Calculated properties

- NaNbO3 (R3m), +0.8% isotropic strain within the (0001) plane: PBEsol V/N 12.5 Å³ per atom [expt.: unstrained NaNbO3 (Pbcm): volume = 11.92 Å³/atom (diffraction)]